When CsAgO [I4/mmm] (initial space group I4/m) is calculated with B3LYP, the computed minimum direct energy gap is 3.182 eV.
When Ga3AlN4 [P-43m] (+2% biaxial strain in the (001) plane) is calculated with PBE0@PBE, the computed minimum direct energy gap is 4.052 eV. As measured, Ga3AlN4 (alloy, P63mc) has a band gap of 3.95 eV (film, 106 nm, 300 K, spectroscopic ellipsometry).
When KCaCO3F [P-6m2] is calculated with GW (G0W0@PBE), the computed minimum direct energy gap is 6.972 eV.
When AgCuS [Cmcm] is calculated with PBEsol+D3 (remark: doubtful: it relaxed to a cell whose proportions differ from the given one's by over 8%), the computed minimum direct energy gap is 1.104 eV. When AgCuS (room-temperature orthorhombic (beta), Cmc21) is measured, the band gap is 0.9 eV (optical diffuse reflectance).
We ran GGA-PBE on a free-standing 2D crystal of Sb₄S₃Se₃ (biaxial strain ε∥ = -1%) and found that its computed minimum direct energy gap is 1.248 eV.
When CsNaF₂ [R-3m] is calculated with PBE+D3(BJ), the computed minimum direct energy gap is 5.462 eV.
We ran HSE06@PBE on CdZnS₂ [Pm] and found that its computed minimum direct energy gap is 2.401 eV.
When Pb₂SnTiO₆ [Pmm2] (shear strain of +6.75% between the [100] and [010] directions) is calculated with GW (G0W0@PBEsol), the computed minimum direct energy gap is 3.204 eV.
When AlIn₂Ga₃As₆ [P31m] (shear strain of +4.5% between the [11-20] and [0001] directions) is calculated with GGA-PBEsol (remark: doubtful: the gap is so narrow that the bands may be crossed or inverted), the computed minimum direct energy gap is 0.051 eV.
When Ga₆PAs₅ [Cm] (biaxially strained by -2.25% in the (001) plane) is calculated with r2SCAN+D3(BJ), the computed minimum direct energy gap is 1.050 eV.
We ran GGA-PBE on Na₃LiCl₄ [P-43m] and found that its computed minimum direct energy gap is 4.980 eV.
We ran GLLB-SC on PbSnCSe [R3m] (at 2 GPa) and found that its computed minimum direct energy gap is 1.293 eV.
We ran LDA on paraguanajuatite (Bi₂Se₃) (remark: doubtful: the gap is so narrow that the bands may be crossed or inverted) and found that its computed minimum direct energy gap is 0.027 eV. Experiment gives Bi2Se3 (R-3m) a band gap of 0.27 eV (tetradymite, 298 K).
We ran HSE03 on a free-standing 2D crystal of GeSSe and found that its computed minimum direct energy gap is 1.284 eV.
We ran r²SCAN on Si₃GeO₈ [Pmm2] (fixed SnSi₃O₈ cell) and found that its computed minimum direct energy gap is 3.205 eV.
We ran GW (G0W0@PBE) on In₄Se₃S [P3m1] (remark: doubtful: differences from other cells or methods may come from unequal k-meshes, smearings or other settings) and found that its computed minimum direct energy gap is 0.941 eV.
When Na₂ZnHfO₄ [C2/m] (shear strain of +2.4% between the [010] and [100] directions) is calculated with PBE0, the computed minimum direct energy gap is 5.801 eV.
We ran HSE06@PBE on beta-Sn₃N₄ and found that its computed minimum direct energy gap is 1.310 eV. As measured, Sn3N4 (γ, spinel, Fd-3m) has a band gap of 1.55 eV.
We ran GGA-PBEsol on YAlO₃ [Pnma] and found that its computed minimum direct energy gap is 5.766 eV.
When KH₂PO₃Te [Cm] is calculated with SCAN, the computed minimum direct energy gap is 3.520 eV.
We ran mBJ on Mg₂Zn₃O₅ [Imm2] and found that its computed minimum direct energy gap is 3.208 eV. Experiment gives Zn0.6Mg0.4O (alloy, wurtzite, P63mc) an optical gap of 4.35 eV (film, 298 K, approximate, excitonic absorption edge, barrier layers, optical transmittance).
We ran r2SCAN+D3(BJ) on GaAlSeS [P3m1] (-1.2% biaxial strain in the (0001) plane) and found that its computed minimum direct energy gap is 2.471 eV.
When TiF₂Cl₂ [Cmmm] (biaxially strained by -0.5% in the (010) plane) is calculated with r2SCAN+D3(BJ), the computed minimum direct energy gap is 1.589 eV.
When a sheet of W3MoS7Te (+1.2% biaxial strain in its plane) is calculated with HSE06@PBE, the computed minimum direct energy gap is 2.025 eV.
When MoSnS₄ [P-6m2] is calculated with HSE, the computed minimum direct energy gap is 1.651 eV.
We ran GGA-PBEsol on HfSnSi₂O₈ [I-4m2] and found that its computed minimum direct energy gap is 2.531 eV.
We ran HSE06@PBE on Ba₂PbSnO₆ [I4/m] (external pressure of 6 GPa) and found that its computed minimum direct energy gap is 1.426 eV.
When CuAu-ordered GaAlN₂ is calculated with HSEsol+SOC, the computed minimum direct energy gap is 3.883 eV.
We ran HSE06@PBE on Mg₂Zn₂STe₃ [Pm] (biaxially strained by -0.8% in the (001) plane) and found that its computed minimum direct energy gap is 1.361 eV.
When KSrLaTeO₆ [F-43m] (fixed AgSrLaTeO₆ cell) is calculated with HSE, the computed minimum direct energy gap is 4.897 eV.
When Cd5SeTe4 [R3m] (+1.6% biaxial strain in the (0001) plane) is calculated with GGA-PBEsol, the computed minimum direct energy gap is 0.390 eV. Experiment gives unstrained Cd5SeTe4 (alloy, F-43m) a band gap of 1.43 eV (photoluminescence).
We ran LDA on LaBiAl₂O₆ [I-42m] (+1.5% strain applied along the [100] axis) and found that its computed minimum direct energy gap is 2.272 eV.